rock-salt HoP: theory against experiment

Volume. Calculations give 22.35 Å³/atom with DFT (r2SCAN) and 22.12 Å³/atom with r2SCAN+rVV10. Measurements give 22.26 Å³/atom (diffraction).

Density. Calculations give 7.35 g/cm³ with r2SCAN+rVV10 and 7.28 g/cm³ with DFT (r2SCAN). Experiment gives 7.304 g/cm³ (X-ray).